DD-r²SCANH run on BiYO3 [C2/c, No. 15], Pb substituting for Bi, substituted fraction x = 1/8 finished: calculated widest DOS gap near the Fermi level EF = 2.378 eV, calculated highest occupied to lowest unoccupied eigenvalue gap = 2.279 eV, total spin moment ms of the cell = 1 μ_B, largest atomic spin magnetic moment = 0.245 μ_B [expt.: BiYO3 (defective fluorite-type cubic, Fm-3m): smallest direct gap 3.6 eV (film, spectroscopic ellipsometry and optical transmission)]
LDA run on SnCsF3 [Pnma, No. 62], (010) surface plane, film thickness 4.5 Å finished: conduction band minimum below the vacuum level = 1.45 eV
r2SCAN run on InSbSe3, Pb substituting for In in a sheet, 14.3% Pb (remark: doubtful) finished: E_vac − E_VBM = 5.48 eV
r²SCAN+SOC run on Zr3GeN2 [P63/mmc], Mo substituting for Zr (3-fold site), 1 in 18 finished: density of states within about 0.4 eV of the Fermi energy = 0.344 states/eV per atom
PET-MAD-S 1.6 (machine-learned potential) run on AlIn2 [Fddd, No. 70], (010) surface plane, film thickness 7.2 Å finished: surface energy per unit area = 0.50 J/m²
PBEsol run on BiInBa [P3m1, No. 156] finished: effective mass of electrons = 0.31 mₑ
optB88-vdW run on HfNb2Se6, Ta substituting for Nb in a sheet, 1 in 6 (remark: doubtful: the cells may differ in a second way, such as a distortion that only some of them made, so their differences needn't come from the stated change) finished: density of states within about 0.4 eV of the Fermi energy = 0.348 states/eV per atom
vdW-DF2 run on SrNi2Si2N [I4/mmm], (100) surface, 9.5 Å film (remark: doubtful: it includes the strain energy of another functional's geometry) finished: surface energy per unit area = 1.17 J/m²
r2SCAN run on Zn4NiMg5 [P4/mmm, No. 123] finished: a-axis lattice constant = 3.176 angstrom, c-axis length = 16.29 angstrom, crystallographic density Dx = 4.464 g/cm3, mean nearest-neighbour distance = 2.755 angstrom, minimum atomic pair distance r_min = 2.654 angstrom
HISS+SOC run on MgK2GeS4 [C2, No. 5], (100) surface plane, film thickness 7.1 Å finished: calculated band gap = 4.37 eV
r2SCAN run on ScAgTe2 [P-3m1] finished: elastic tensor component C44 = 16.89 GPa, Poisson's ratio νH in the Hill approximation = 0.338, aggregate compressional wave velocity VP = 3.613 km s⁻¹, isotropic aggregate VS = 1.788 km s⁻¹, θD from elastic constants = 200.4 K
r2SCAN run on RuMgBa2O6 [Fm-3m, No. 225] (remark: not the ground state) finished: a-axis lattice constant = 8.056 angstrom
PBEsol run on CuNiZr4 [P4/mcc, No. 124] finished: density of states within about 0.4 eV of the Fermi energy = 1.162 states/eV per atom, VRH shear modulus G = 23.80 GPa, polycrystalline Young's modulus (Hill) = 67.09 GPa, elastic tensor component C11 = 167.8 GPa, elastic tensor component C12 = 112.7 GPa, elastic tensor component C13 = 97.68 GPa
HISS run on BiScTe3, two-dimensional crystal (remark: doubtful) finished: conduction band minimum below the vacuum level = 4.84 eV
HSE06 run on AcCsS2 [R-3m, No. 166], (11-20) surface plane, film thickness 11.1 Å finished: E_vac − E_VBM = 4.48 eV
HSE06 run on Co2Cu2In3Sb3 [P3m1, No. 156], (11-20) surface plane, film thickness 8.3 Å finished: vacuum work function = 4.43 eV